{"formula": "AgAuCu3", "sg": "C2/c", "xc": "DFT-r2SCAN", "V/N [Å^3/atom]": 14.0}
{"formula": "PtCoGe2Si2", "sg": "R-3m", "case": "with the lattice vectors of CoNiGe2Si2", "xc": "r2SCAN+rVV10", "density of states within about 0.2 eV of the Fermi energy [states/eV per atom]": 0.162}
{"formula": "W3VCN3", "sg": "Amm2", "xc": "DFT (LDA)", "remark": "doubtful: it includes the strain energy of another functional's geometry", "E_f [eV per atom]": -0.74}
{"formula": "RbAgH2Cl4", "sg": "I222", "xc": "DFT-PBEsol", "lowest Γ-point phonon frequency excluding acoustic modes (imaginary reported as negative) [1/cm]": 22.60, "average high-frequency dielectric constant": 2.933, "zero-frequency electronic refractive index (directional average)": 1.713}
{"formula": "NiMg2N2", "sg": "C2/m", "case": "+1.5% (001) biaxial strain", "xc": "PET-MAD-S 1.6 (machine-learned potential)", "lowest Γ-point phonon frequency excluding acoustic modes (imaginary reported as negative) [1/cm]": 134.0}
{"formula": "Nb2WTaP4", "sg": "Fmm2", "xc": "PET-OMat-S (machine-learned potential)", "G_Hill [GPa]": 127.1, "polycrystalline Young's modulus (Hill) [GPa]": 313.2, "ν (Hill average)": 0.232, "polycrystalline longitudinal sound velocity [km/s]": 6.386, "polycrystalline transverse sound velocity [km/s]": 3.774, "Debye temperature derived from elastic moduli [K]": 497.3}
{"formula": "Ga2AgCuPt4", "sg": "Cmmm", "xc": "DFT-PBEsol", "V/N [Å^3/atom]": 14.4}
{"formula": "Si5C", "sg": "P3m1", "case": "+1.6% biaxial strain in the (0001) plane", "xc": "optPBE-vdW", "V/N [Å^3/atom]": 17.7}
{"formula": "Mg6TeS4Se", "sg": "Cm", "xc": "DFT-PBEsol", "V/N [Å^3/atom]": 24.6}
{"formula": "tantalum pentoxide (Ta2O5)", "sg": "C2/m", "case": "at p = 6 GPa", "expt.": "Ta2O5 (Amm2) at ambient pressure: band gap 4.0 eV (powder, diffuse reflectance)", "xc": "DFT (LDA)", "calculated lowest direct bandgap [eV]": 2.027}
{"formula": "yttrium nitride (YN)", "sg": "P6_3/mmc", "expt.": "YN (Fm-3m): volume 14.50 Å³/atom (diffraction)", "xc": "PET-OMat-S (machine-learned potential)", "V/N [Å^3/atom]": 17.3}
{"formula": "Ta2YLaO8", "sg": "P2", "case": "-1.2% (001) biaxial strain", "xc": "DFT-r2SCAN", "V/N [Å^3/atom]": 12.9}